MACE-MPA-0 (machine-learned potential) gives Sn₂NbPbO₆ (space group P4mm, #99) an enthalpy of formation of -1.82 eV per atom.
r²SCAN gives K₂PtI₃Br (space group Amm2, #38) a wavenumber of the lowest-lying optical phonon at the Brillouin zone centre (negative if imaginary) of 32.13 cm^-1.
HSE06 gives InGa₄N₅ (space group Cm, #8) (pressure: 3 GPa) a calculated bandgap energy of 2.31 eV. In experiments on InGa4N5 (alloy, P63mc), the band gap is 2.58 eV (film, 51 nm, band-edge photoluminescence peak).
r²SCAN+D3(BJ)-ATM gives C7H4Cl2Se (space group P21/m) (remark: doubtful) an orientationally averaged electronic relative permittivity εr,∞ of 4.313 and an orientationally averaged refractive index in the long-wavelength limit of 2.077.
r²SCAN predicts that YScGaN₃ (space group Imm2, #44) (pressure: 7.5 GPa) has a volume of 11.6 A^3/atom.
PET-OMat-S (machine-learned potential) predicts that HgGe₂SnSe₄ (space group Cmmm, #65) has an arithmetic mean of the Voigt and Reuss shear moduli of 20.23 GPa, a modulus of elasticity (Hill average) of 53.81 GPa, a ν (Hill average) of 0.330, a polycrystalline longitudinal sound velocity of 3.476 km/s, a transverse sound velocity vt of the polycrystalline aggregate of 1.752 km/s and a Debye temperature derived from elastic moduli of 201.1 K.
PBEsol gives AuRuNiSi₃ (space group Pm, #6) an enthalpy of formation of -0.36 eV per atom.
BEEF-vdW gives CSe₂ (space group Pbcn, #60) a mh* (harmonic average over directions) of 1.286 m_0.
LDA gives Sr₂RuS₄ (space group I4/mmm, #139) an electronic density of states near the Fermi level (within about 0.2 eV) of 0.705 states/eV per atom.
PBEsol+D3(BJ) predicts that BaHOI (space group P6₃mc, #186) has a conduction-band effective mass of 0.33 m_0.
vdW-DF gives VSn₂S₄Se₂ (space group C2/m, #12) a total magnetic moment per atom of 0.12 μB per atom.
r²SCAN predicts that Ti2NbSb (space group Ama2) (-2.25% biaxial strain in the (001) plane, other dimensions held) has an electronic density of states near the Fermi level (within about 0.2 eV) of 1.203 states/eV per atom, an energy relative to the unstrained structure of 19.84 meV atom⁻¹ and an average in-plane stress (tensile positive) of -7.879 GPa.